* h-boron nitride, -1.5% biaxial strain in the (0001) plane: GFN1-xTB (tight binding) computed bandgap energy 3.49 eV [expt.: unstrained BN (hexagonal, P63/mmc): band gap = 6.4 eV (approximate)]
* Li8HfO6 (space group R-3), +1.6% biaxial strain in the (0001) plane, other dimensions held: GGA-PBEsol computed bandgap energy 5.39 eV
* NaI (space group Fm-3m), at 1 GPa: PW91 computed bandgap energy 3.75 eV [expt.: NaI (Fm-3m) at ambient pressure: band gap = 5.8 eV]
* Ba2ZrSnO6 (space group P4/mmm): HSE06@PBE computed bandgap energy 3.63 eV [expt.: BaZr0.5Sn0.5O3 (alloy, Pm-3m): band gap = 4.2 eV (UV-vis diffuse reflectance at room temperature)]
* AlGa₂N₃ (space group Cmcm): LDA computed bandgap energy 1.79 eV [expt.: AlGa2N3 (alloy, P63mc): band gap = 4.09 eV (film, photoluminescence peak)]
* TlSe-type InTlTe₂ (space group I4/mcm): GGA-PBE computed bandgap energy 0.00 eV [expt.: band gap = 0.86 eV (indirect)]
* Na₂AgSn (space group P6₃/mmc): GGA-PBEsol computed bandgap energy 0.00 eV
* stannous chloride, sheet, on the lattice of PbCl2: HSE06@PBE computed bandgap energy 3.17 eV
* ordered PbS₀.₅Se₀.₅ (space group R-3m), -1.5% uniaxial strain along [1-100]: GLLB-SC computed bandgap energy 0.93 eV [expt.: unstrained PbS0.5Se0.5 (alloy, Fm-3m): band gap = 0.33 eV (300 K)]
* ordered MoSe₁.₅Te₀.₅ (space group P3m1): r²SCAN computed bandgap energy 0.69 eV [expt.: MoSe1.5Te0.5 (alloy, P63/mmc): optical gap = 1.42 eV (1 layer, photoluminescence peak)]
* vacancy-ordered double perovskite rubidium hexachlorotellurate (space group Fm-3m): GGA-PBE computed bandgap energy 2.64 eV [expt.: optical gap = 2.38 eV (300 K, diffuse reflectance)]
* Te3O4 (space group Pmmm), at 2 GPa: HSE03 computed bandgap energy 0.31 eV
* SnGeBi2Te5 (space group R3m), +1.5% shear strain between [1-100] and [0001]: AM05 (remark: doubtful: the k-points may have missed a band edge, or a crossing of bands) computed bandgap energy 0.24 eV
* WS2 (space group P63/mmc), +2.4% biaxial strain in the (0001) plane: GW (G0W0@PBE) computed bandgap energy 1.23 eV [expt.: unstrained WS2 (P63/mmc): band gap = 1.4 eV (indirect, bulk)]
* NbMo₃Se₈ (space group Pmm2), +3% uniaxial strain along [001]: r2SCAN+D3(BJ) computed bandgap energy 0.00 eV
* HfSn₂S₅Se, sheet, -1.5% biaxial strain in its plane: HSE06@PBE computed bandgap energy 1.50 eV